DFT results

Compound  Symmetry  System  lab value  Method  Remark  Result
Mg7ZnO8  P2/m  -  -  GGA-PBE  -  lattice constant a 5.214 Å; lattice constant b 3.013 Å; lattice constant c 9.986 Å; density 3.907 g/cm³; mean distance to the nearest neighbour 2.120 Å; β of the conventional cell 100.0 °
BN  Fmm2, orthorhombic  +0.75% biaxial strain in the (010) plane  -  rev-vdW-DF2  -  lowest optical phonon at the zone centre (negative if imaginary) 747.5 cm⁻¹
AlGaInAs3  P3m1, trigonal  -  -  r²SCAN  -  elastic Debye temperature 319.8 K
In3AlN4  P3m1  -  -  GGA-PBEsol  doubtful: the gap is so narrow that the bands may be inverted  hole mass (harmonic mean over directions) 0.122 m_e
Ga5AlP6  Cm, monoclinic  +2% biaxial strain in the (100) plane, other dimensions held  -  PBEsol+D3(BJ)  -  theoretical smallest direct gap 1.314 eV
MoW2ZrN4  P2/m, monoclinic  -  -  GGA-PBEsol  -  shortest distance from Zr to its first shell of neighbours 2.253 Å; longest distance from Zr to its first shell of neighbours 2.255 Å
GeSi2O6  C2  +0.8% uniaxial strain along [100]  -  DFT-LDA  -  theoretical band gap 5.18 eV
SnSi2Ge3  Imm2, orthorhombic  -  -  DFT-LDA  without LO-TO splitting  highest zone-center phonon frequency 403 cm⁻¹
V3HfO8  Pmmm, orthorhombic  on the lattice of TiV3O8  -  GGA-PBEsol  -  density of states within about 0.4 eV of the Fermi level 0.499 states/eV per atom; spin polarisation near the Fermi level 82.52 %; largest spin moment on one atom 1.057 μB
SiC3  P-4m2, tetragonal  -  -  GGA-PBEsol  -  static dielectric constant 8.8
Se  P3121, trigonal  -  shear modulus 6.46 GPa (gray), Young's modulus 23.4 GPa (trigonal, isotropic value calculated from elastic data), C11 19.8 GPa (at room temperature, on a single crystal), C12 6.6 GPa (single crystal), C13 20.2 GPa (single crystal)  r2SCAN+D4  doubtful: it relaxed to a cell whose proportions differ from the given one's by over 8%  shear modulus (Hill average) 10.04 GPa; Young's modulus (Hill average) 25.43 GPa; elastic constant C11 18.97 GPa; elastic constant C12 7.19 GPa; elastic constant C13 18.32 GPa
FeBiO3  R3c, rhombohedral  spins alternating (0001) planes  FeBiO3 (rhombohedral R3c): density 8.33 g/cm³ (powder, X-ray density, XRD Rietveld)  GGA-PBEsol  -  density 8.575 g/cm³; mean distance to the nearest neighbour 2.011 Å
Ag  Fm-3m  -  shear modulus 30.3 GPa (fcc), Young's modulus 78 GPa, C11 122 GPa (cubic, 298 K), C12 93 GPa (single crystal, 300 K)  optB88-vdW  -  density of states within about 0.2 eV of the Fermi level 0.273 states/eV per atom; mean Fermi velocity 14.13 10⁵ m/s; shear modulus (Hill average) 26.18 GPa; Young's modulus (Hill average) 71.64 GPa; elastic constant C11 109.0 GPa; elastic constant C12 81.50 GPa
NiCsCl3  P63/mmc, hexagonal  +1.2% uniaxial strain along [0001]  -  MACE-MPA-0+D3(BJ) (machine-learned potential)  -  energy relative to the unstrained cell 0.599 meV/atom; uniaxial stress, positive in tension 0.599 GPa
HT-clinoenstatite MgSiO3  -  +1.5% biaxial strain in the (001) plane  -  GGA-PBE  -  energy relative to the unstrained cell 2.552 meV/atom; mean in-plane stress, positive in tension 2.565 GPa
Cu2CaSrO4  P4/mmm, tetragonal  +1% biaxial strain in the (001) plane  -  GGA-PBE  -  volume 13.3 Å³ per atom